First-principles data

With HSE06, we obtain for the (110) face of BeGeSb2 (space group I-42d) (8.2 Å thin film) a calculated VBM–CBM gap of 0.46 eV. Calculations on Cr substituting for Hf in rock-salt HfC (space group Fm-3m) (1 in 16) with mBEEF (remark: doubtful) yield a total spin moment per cell of 2.608 μ_B. With r2SCAN, we obtain for Hf6VBi2 (space group P31m) a unit-cell edge length a of 7.824 Å and a unit-cell parameter c of 3.738 Å. Calculations on a neutral As antisite on the P site (next to 4 In) in In5Al3P3As5 (space group Pm) (supercell size: 32 atoms) with HSE06 yield a calculated widest band gap in the vicinity of the Fermi level of 1.457 eV and a calculated HOMO-LUMO gap of 1.457 eV. Calculations on CrP2 (chromium diphosphide) (space group C2/m) with OFR2 yield a near-Fermi-level density of states (DOS, window half-width ≈ 0.2 eV) of 0.237 states/eV per atom. With EAM (force field), we obtain for Zr4NiAg (space group P4/mcc) a Hill-averaged shear modulus G_H of 21.13 GPa, an isotropic Young's modulus in the Voigt–Reuss–Hill (VRH) scheme of 59.50 GPa, a single-crystal elastic constant C11 of 122.1 GPa, a single-crystal elastic constant C12 of 113.9 GPa, a single-crystal elastic constant C13 of 86.06 GPa and a single-crystal elastic constant C33 of 149.5 GPa. With HSE06, we obtain for a neutral Al vacancy (site 2 of 2) in Ti2NbRu6Al3 (space group C2/m) (24-atom cell) a near-Fermi-level density of states (DOS, window half-width ≈ 0.4 eV) of 0.569 states/eV per atom. Calculations on a neutral Sn antisite on the Pb site (site 2 of 3) in Pb3SnSe2Te2 (space group P4mm) (32 atoms per supercell, pure elements as reference) with MACE-MPA-0 (machine-learned potential) (remark: doubtful: it includes the strain energy of another functional's geometry) yield a defect formation enthalpy ΔH_f of 0.29 eV. Calculations on a neutral Ga antisite on the As site (site 1 of 3) in Ga7AlN5As3 (space group Cm) (supercell size: 32 atoms) with HISS yield a near-Fermi-level density of states (DOS, window half-width ≈ 0.4 eV) of 0.060 states/eV per atom. With r2SCAN, we obtain for stannite Cu2HgGeS4 (space group I-42m) a unit-cell edge length a of 5.512 Å and a unit-cell parameter c of 10.49 Å. In experiments on Cu2HgGeS4 (I-42m), a = 5.49, c = 10.55 Å (stannite, 300 K). Calculations on Ba2Mg3In4Al (space group C222) with vdW-DF-C09 yield a near-Fermi-level density of states (DOS, window half-width ≈ 0.4 eV) of 0.454 states/eV per atom. With HSE06, we obtain for MnAlSi (space group I4mm) a calculated VBM–CBM gap of 2.07 eV. Calculations on the (100) surface of TiAlN (space group I-4m2) (6.2 Å film) with PBEsol yield an E_vac − E_F of 3.52 eV. With PET-MAD-S 1.6 (machine-learned potential), we obtain for the (110) surface of W5Ag2 (space group C2/m) (4.4 Å film) a surface energy γ of 2.75 J m-2. Calculations on Y4Cu3AgSe8 (space group P3m1) with r2SCAN yield a hole effective mass m_h* harmonically averaged over directions of 0.460 m₀ and a formation energy referenced to the P3m1 phases of YCuSe2 and YAgSe2 of 6.919 meV atom⁻¹. With r2SCAN, we obtain for RbNa2AuO2 (space group Pnnm) a volume of 18.8 A^3/atom. As measured, it has a volume of 18.90 Å³/atom (diffraction).